DFT results

DFT-PBEsol run on NiCuO4 (Imma), (110) surface, 4.0 Å film finished: work function = 6.78 eV
DFT-PBE run on beta-Si3N4 finished: volume = 10.6 Å³ per atom; vs lab value: volume = 10.39 Å³/atom (200 K, diffraction)
DFT-PBEsol run on ordered Ga0.5Al0.5N, (11-20)-oriented film, approximately 8 Å thick finished: electron affinity = 3.69 eV
DFT-PBE run on hexagonal Y2SSe2 (P-6m2, #187) finished: electron effective mass = 0.85 electron masses
DFT-PBEsol run on rhombohedral Ir-Co-Cu-Al compound IrCo2CuAl4 (R-3m, #166) finished: lattice constant a = 4.109 Å, lattice constant c = 20.14 Å
DFT-PBE run on orthorhombic magnesium iron boride (Mg3FeB8) (Cmmm, #65), substitutional Zn impurity at the Mg site (site 2 of 2), 1 in every 6 substituted finished: lattice constant a = 6.746 Å, lattice constant b = 10.51 Å, lattice constant c = 3.023 Å, mean distance from the doped site to its 12 nearest neighbours = 2.443 Å, change in volume per atom = -0.066 %
DFT-PBE run on N-phase NaNbO3, (11-20)-oriented surface, 5.4 Å thick film finished: electron affinity = 2.17 eV
DFT-PBEsol run on MgCu2-type SrAl2 (Fd-3m), neutral Sr vacancy, 48-atom cell (remark: doubtful: the average over energy may be far from the value at the Fermi level itself, and can even change the other way) finished: density of states within about 0.4 eV of the Fermi level = 0.550 states/eV per atom
DFT (LDA) run on monoclinic Sn2GeSi2CN8 (Pm, #6) (remark: doubtful: the cell and its end members may not have kept one structure) finished: energy of mixing from Sn2GeSi3N8 and Sn2GeC3N8 in the Pm structure = 0.115 meV/atom
PET-OMat-S (machine-learned potential) run on Zr2CN (P4/mmm) finished: energy of mixing from ZrN and ZrC in the Fm-3m structure = -50.50 meV/atom
PBE+D3(BJ) run on TaMo3S5Se3 (Pm), Cl substituting for S (site 3 of 5), 10% Cl (remark: doubtful) finished: density of states within about 0.4 eV of the Fermi level = 0.150 states/eV per atom
DFT (LDA) run on cubic silver iodide (AgI) (Fm-3m, #225), (1 1 0)-oriented surface, 10.6 Å thick film (remark: doubtful: it includes the strain energy of another functional's geometry) finished: surface energy = 0.50 J/m²
PET-OMat-S (machine-learned potential) run on tetragonal Ti2SnN3Br (P4/mmm, #123) finished: lowest optical phonon at the zone centre (negative if imaginary) = 60.02 cm⁻¹
DFT-PBEsol run on tetragonal silver indium gallium selenide (Ag2InGaSe4) (I-4, #82) finished: lattice constant a = 5.984 Å, lattice constant c = 11.51 Å
DFT-PBEsol run on monoclinic ordered Sc0.6In0.4N (C2/m, #12), (1 0 0)-oriented surface, 4.7 Å thick film finished: work function = 3.95 eV
DFT-PBEsol run on GaAlP2 (Pmn21), (100) surface, 3.8 Å film finished: electron affinity = 3.87 eV